First-principles data

When rock salt cesium fluoride is calculated with HSE06, the volume is 28.0 Å³ per atom. Experiment gives it a volume of 27.11 Å³/atom (diffraction).

We ran r2SCAN on LiTi2Tc (space group Fm-3m) and found that its magnetic moment is 0.00 μB per atom.

We ran HSE06 on rock-salt MgSe (space group Fm-3m) and found that its theoretical band gap is 2.65 eV. In experiments on MgSe (zinc blende, F-43m), the band gap is 4.05 eV (300 K).

When LiVCl3 (space group P-31m) is calculated with r2SCAN+U, the formation energy is -1.76 eV per atom.